BaNb2O3(PO4)2 (R-3m): calculated and measured properties

Band gap
- calculated, DFT-PBE: 2.07 eV
- calculated, G0W0 with spin-orbit coupling: 4.18 eV
- calculated, DFT-PBEsol: 1.73 eV
- calculated, DFT-r2SCAN: 2.51 eV
- calculated, DFT-HSE06: 3.51 eV
- measured: 3.55 eV (powder, UV/Vis spectroscopy)